crystal & space group & case & method & remark & result & experiment \\
\hline
Mg2Si2As3P & C2 & - & r2SCANh, of the electrons alone, at long wavelengths & - & linear birefringence 0.060; refractive index n 2.835 & - \\
La2InGe2 & P4/mbm & (310) surface & r2SCAN+rVV10 & - & γ_surf 1.04 J/m² & - \\
Tb2Mg3Ni2 & Cmmm & - & linear response in r2SCAN & - & λ 0.41 & - \\
SmSnBi & Cmcm & - & r2SCAN+rVV10, from the optical spectrum & - & plasma frequency of the Drude term 5.17 eV & - \\
CuScS2 (0001) surface & R-3m & - & r²SCAN & - & γ_surf 0.17 J/m² & - \\
Ti6Ga2O & Fm-3m & - & r²SCAN & - & magnetization M 0.00 μB/atom & - \\
LiNbO2 & P63/mmc & - & r2SCAN+rVV10 & - & volume 9.4 Å3/atom & volume 9.66 Å³/atom (diffraction) \\
Ag2CuTiO4 & P2/m & - & r2SCAN+U & without scattering by spins & lattice thermal conductivity along the a axis at 300 K from the Boltzmann transport equation with r2SCAN+U 3.64 W/(m·K); κ_lat,b (300 K, BTE, r²SCAN+U) 10.74 W/(m·K); κph ∥ c (300 K, BTE, r2SCAN with Hubbard U) 10.23 W/(m·K); r2SCAN+U Boltzmann-transport lattice thermal conductivity κl along the highest-κ direction at 300 K 10.74 W/(m·K); average κL at 300 K without isotope scattering (r2SCAN+U, phonon BTE) 8.16 W/(m·K) & - \\
Gd2W2O9 & P21/c & - & r2SCAN+U & the magnetic order is undecided & largest site-resolved magnetic moment 6.87 μ_B; magnetization 0.00 T; energy change from FM to the most stable non-FM ordering -1 meV per magnetic atom & - \\
RbNbTeO6 & Imma & - & r²SCAN & - & volume 15.2 Å3/atom & - \\
Na3AlF6 (011) surface & P21/c & - & r2SCAN+rVV10 & - & γ_surf 0.69 J/m² & - \\
Ca4CdS5 & R3m & - & HSE & - & maximum directional lattice thermal conductivity κ_lat at T = 300 K (BTE with HSE06 force constants) 7.87 W/(m·K); κL enhancement of the isotopically pure crystal over natural abundance at 300 K in HSE06 1.3 % & - \\